Computed values

At the GGA-PBE level, CsCl-type MgPd (space group Pm-3m) shows a volume of 16.1 Å3/atom. In the lab, it shows a volume of 15.78 Å³/atom (diffraction).